| Crystal | Space group | System | Theory | Remark | Result | experiment |
|---|---|---|---|---|---|---|
| cuprite Cu2O | - | - | LDA | doubtful | isotropic shear modulus μ (Hill approximation) 2.80 GPa; isotropic Young's modulus in the Voigt–Reuss–Hill (VRH) scheme 8.35 GPa; single-crystal elastic constant C11 165.7 GPa; single-crystal elastic constant C12 149.9 GPa; single-crystal elastic constant C44 1.15 GPa; Poisson's ratio from the Hill-averaged bulk and shear moduli 0.491 | shear modulus = 10.35 GPa (cuprite), Young's modulus = 30.12 GPa (cuprite), C11 = 121 GPa, C12 = 100.3 GPa (pulse-echo), C44 = 12.14 GPa (293 K, ultrasonic pulse echo), Poisson's ratio = 0.455 (Cu2O type, Hill average from single-crystal elastic constants, ultrasonic pulse) |
| B3NAs2 | P3m1 | on the lattice of B3NP2 | GGA-PBE | - | mean nearest-neighbour distance 1.769 Å; average As-site bond length (4 nearest neighbors) 1.928 Å | - |
| β-Hg2MoO4 | P21/c | +1.6% uniaxial strain along [001] | r2SCAN+D3(BJ) | doubtful | conduction-band effective mass 1.08 mₑ | - |
| B8 BaO | - | - | GGA-PBE | doubtful | static dielectric constant ε0 30.9 | BaO (cubic): static permittivity = 34 (at 1 MHz) |
| SiTi | I-4m2 | - | r²SCAN | - | electronic density of states near the Fermi level (within about 0.2 eV) 0.355 states/eV per atom; Fermi-surface average of vF 4.185 10⁵ m/s | - |
| ScMnC2 | R-3m | - | GGA-PBEsol | - | volumetric mass density 5.217 g/cm^3; mean nearest-neighbour distance 2.097 Å; unit-cell parameter a 3.041 Å; cell length c 14.78 Å; average Mn-site bond length (6 nearest neighbors) 2.045 Å | - |
| Pd2GeSi | P2_1/m | biaxial ε∥ = +2.4%, (001) plane | optB88-vdW | - | electronic density of states near the Fermi level (within about 0.2 eV) 0.242 states/eV per atom | - |
| InGa3Al2N6 | Cm | biaxial ε∥ = +0.5%, (001) plane | GGA-PBE | - | conduction-band effective mass 0.18 mₑ | - |